{"formula": "FeCd13", "sg": "C2/m", "case": "+3% uniaxial strain along [010]", "xc": "DFT-PBEsol", "unit cell dimension a [Å]": 11.68, "lattice constant b [Å]": 8.666, "cell length c [Å]": 5.656, "density [g cm⁻³]": 8.963, "mean nearest-neighbour (NN) spacing [Å]": 2.854, "min. Cd–1NN distance [Å]": 2.828}
{"formula": "rhombohedral TiSi3O8", "sg": "No. 166", "case": "-2.25% equibiaxial strain in (11-20)", "xc": "DFT (LDA)", "remark": "doubtful", "conduction-band effective mass [mₑ]": 3.44}
{"formula": "Al3NP2", "sg": "P3m1", "xc": "MACE-MPA-0 (machine-learned potential)", "elastic stiffness c44 [GPa]": 36.31, "polycrystalline Poisson's ratio ν (Hill average)": 0.326, "estimated Vickers hardness (empirical correlation) [GPa]": 5.928, "isotropic aggregate VP [km/s]": 7.760, "polycrystalline shear wave velocity [km/s]": 3.940, "θD from the mean sound velocity [K]": 509.6}
{"formula": "orthorhombic HfO2", "sg": "No. 29", "measured": "HfO2 (phase not stated): band gap = 6.0 eV", "xc": "r2SCANh", "theoretical bandgap [eV]": 5.81}
{"formula": "tetragonal MoWO6", "sg": "No. 99", "case": "-0.75% equibiaxial strain in (001)", "xc": "DFT-PBE", "remark": "without LO-TO splitting", "top zone-centre optical mode [cm^-1]": 1008}
{"formula": "monoclinic Ta2HfMgO8", "sg": "No. 5", "case": "uniaxial strain ∥ [001]: -0.5%", "xc": "DFT-PBE", "unit cell dimension a [Å]": 6.801, "lattice constant b [Å]": 10.82, "cell length c [Å]": 4.918, "density [g cm⁻³]": 8.528, "mean nearest-neighbour (NN) spacing [Å]": 1.951, "min. Mg–1NN distance [Å]": 2.099}
{"formula": "trigonal ScGaBN3", "sg": "No. 156", "xc": "DFT-PBE", "density [g cm⁻³]": 4.286, "mean nearest-neighbour (NN) spacing [Å]": 1.791, "unit cell dimension a [Å]": 3.128, "cell length c [Å]": 15.32, "mean distance d_avg of the 4 nearest atoms from the Sc site [Å]": 2.034}
{"formula": "GeS", "case": "2D sheet, in-plane εxx = εyy = -0.5%", "xc": "DFT-PBE", "valence band maximum below the vacuum level [eV]": 4.99}
{"formula": "cubic Zr2La2O7", "sg": "No. 227", "case": "uniaxial [111] strain of +1%, laterally clamped", "xc": "DFT-PBEsol", "mean nearest-neighbour (NN) spacing [Å]": 2.163, "min. La–1NN distance [Å]": 2.330, "d_max from La to its first coordination shell [Å]": 2.638}
{"formula": "InGaSe2", "case": "sheet, +1% uniaxial strain along a shortest lattice vector", "xc": "GLLB-SC", "theoretical bandgap [eV]": 2.74}
{"formula": "FeSi-type OsSi", "case": "+2% equibiaxial strain in (111)", "measured": "unstrained OsSi (P213): volume = 13.22 Å³/atom (diffraction)", "xc": "DFT-PBEsol", "atomic volume [Å³/atom]": 13.7}
{"formula": "hexagonal V2TaC3", "sg": "No. 187", "case": "in the TaNb2C3 lattice", "xc": "DFT-PBE", "density of electronic states g(E) within roughly 0.4 eV on either side of the Fermi level [states/eV per atom]": 0.657}
{"formula": "tetragonal Ta3Ti3C4N2", "sg": "No. 99", "xc": "PET-OMat-S (machine-learned potential)", "bulk modulus [GPa]": 284}
{"formula": "tetragonal InSc3N4", "sg": "No. 123", "case": "uniaxial [100] strain of +2%, laterally clamped", "xc": "DFT-PBEsol", "theoretical minimum direct band gap [eV]": 0.192}
{"formula": "rock-salt GaN", "sg": "Fm-3m", "measured": "GaN (P63mc): formation enthalpy = -0.81 eV/atom (298 K, thermochemical tables)", "xc": "r2SCAN+D3(BJ)", "remark": "doubtful: it includes the strain energy of another functional's geometry", "formation energy per atom [eV per atom]": -0.27}
{"formula": "Cd3ZnSe4", "sg": "Cm", "case": "+1% biaxial strain in the (010) plane", "xc": "SevenNet-0 (machine-learned potential)", "energy relative to the unstrained structure [meV atom⁻¹]": 1.170, "avg. in-plane stress (+ = tension) [GPa]": 0.670}
{"formula": "Zr3Ta5C8", "sg": "R-3m", "case": "+1.6% uniaxial strain along [0001], other dimensions held", "xc": "DFT-PBEsol", "density of electronic states g(E) within roughly 0.4 eV on either side of the Fermi level [states/eV per atom]": 0.287, "energy relative to the unstrained structure [meV atom⁻¹]": 4.763, "applied uniaxial stress (σ > 0 for tension) [GPa]": 8.382}
{"formula": "orthorhombic NiCo4Si10", "sg": "No. 71", "case": "+1.6% equibiaxial strain in (001)", "xc": "GFN1-xTB (tight binding)", "energy relative to the unstrained structure [meV atom⁻¹]": 4.127, "avg. in-plane stress (+ = tension) [GPa]": 2.632}
{"formula": "tetragonal TiZrMg2O6", "sg": "No. 123", "xc": "DFT-HSE06", "theoretical minimum direct band gap [eV]": 2.489}
{"formula": "trigonal PtTiS2Se2", "sg": "No. 156", "xc": "optB88-vdW", "density of electronic states g(E) within roughly 0.4 eV on either side of the Fermi level [states/eV per atom]": 0.231}
{"formula": "rhombohedral GaScMgO4", "sg": "No. 160", "case": "+3% equibiaxial strain in (0001)", "xc": "DFT-r2SCAN", "unit cell dimension a [Å]": 3.402, "cell length c [Å]": 24.36, "density [g cm⁻³]": 4.141, "mean nearest-neighbour (NN) spacing [Å]": 1.976, "min. Ga–1NN distance [Å]": 1.894, "d_max from Ga to its first coordination shell [Å]": 1.966}
{"formula": "LiMgPdSn-type CoFeMnSi", "measured": "a = 5.658 Å (polycrystal, 295 K, X-ray diffraction)", "xc": "DFT (LDA)", "density [g cm⁻³]": 7.960, "mean nearest-neighbour (NN) spacing [Å]": 2.375, "unit cell dimension a [Å]": 5.485, "mean distance d_avg of the 8 nearest atoms from the Mn site [Å]": 2.375}
{"formula": "Ga3Se2S", "case": "2D sheet, in-plane εxx = εyy = -1.5%", "xc": "HSE06@PBE", "theoretical minimum direct band gap [eV]": 3.199}
{"formula": "HfZr4O10", "sg": "R-3m", "case": "at 6 GPa", "xc": "DFT-PBE", "theoretical bandgap [eV]": 3.41}
{"formula": "rhombohedral ScCsPBr", "sg": "No. 160", "xc": "DFT-PBE", "εs": 15.1}
{"formula": "BaSrZr2O6", "sg": "Pmm2", "case": "+1.2% uniaxial strain along [001]", "xc": "DFT (LDA)", "theoretical bandgap [eV]": 3.29}
{"formula": "orthorhombic AlAg6Sb", "sg": "No. 25", "case": "uniaxial strain ∥ [010]: -1%", "xc": "DFT-PBE", "unit cell dimension a [Å]": 4.794, "lattice constant b [Å]": 5.980, "cell length c [Å]": 5.168, "density [g cm⁻³]": 8.921, "mean nearest-neighbour (NN) spacing [Å]": 2.892, "min. Al–1NN distance [Å]": 2.887}
{"formula": "monoclinic Re2Mo2S5Se3", "sg": "No. 6", "case": "+4.5% [010]/[001] shear strain", "xc": "WC", "remark": "doubtful: the cells may differ in a second way, such as a distortion that only some of them made, so their differences needn't come from the stated change", "density of electronic states g(E) within roughly 0.4 eV on either side of the Fermi level [states/eV per atom]": 0.448}
{"formula": "alpha-AlH3", "case": "-0.75% equibiaxial strain in (10-10)", "measured": "unstrained AlH3 (R-3c): optical gap = 3.72 eV (powder, UV-vis diffuse reflectance absorption edge)", "xc": "revPBE", "theoretical bandgap [eV]": 2.14}
{"formula": "rhombohedral Sn6Ge3Si", "sg": "No. 160", "case": "under biaxial strain of +1.6% in the (0001) plane, other dimensions fixed", "xc": "DFT-PBE", "density of electronic states g(E) within roughly 0.2 eV on either side of the Fermi level [states/eV per atom]": 0.155, "energy relative to the unstrained structure [meV atom⁻¹]": 4.665, "avg. in-plane stress (+ = tension) [GPa]": 1.543}
{"formula": "CoSb2Te4", "case": "2D sheet, in-plane εxx = εyy = -0.75%", "xc": "MACE-MPA-0 (machine-learned potential)", "energy relative to the unstrained structure [meV atom⁻¹]": 0.627, "average in-plane stress σ2D (+ tensile, − compressive) [N/m]": -0.659}
{"formula": "δ-MoN", "sg": "No. 186", "case": "under biaxial strain of +1.6% in the (0001) plane, other dimensions fixed", "xc": "optB86b-vdW", "density of electronic states g(E) within roughly 0.4 eV on either side of the Fermi level [states/eV per atom]": 0.388}